formula; symmetry; case; theory; remark; calculated E_g [eV]; lab value
Fe2PCl; -; 2D sheet, on the lattice of Fe2AsCl; PBEsol; -; 0.00; -
ordered NaCl0.5Br0.5; R-3m; -1% biaxial strain in the (10-10) plane; PBE0@PBE; -; 6.12; -
ordered GaTe0.5Se0.5; P3m1; +0.8% biaxial strain in the (0001) plane; HSE06@PBE; -; 0.79; GaTe0.5Se0.5 (alloy, monoclinic, C2/m): band gap = 1.8 eV (nanostructure, photoluminescence)
ordered Cd0.875Hg0.125Se0.75Te0.25; Amm2; -; PBEsol; doubtful: the gap is so narrow that the bands may be crossed or inverted; 0.14; -